crystal, system, observed, functional, computed energy gap [eV]
foordite Nb2O6Sn, r2SCAN-optimized structure, "optical gap 2.33 eV (roughly, with about 2.45 eV in most powders from a flux, at an unstated temperature, by diffuse reflectance)", r²SCANh, 2.49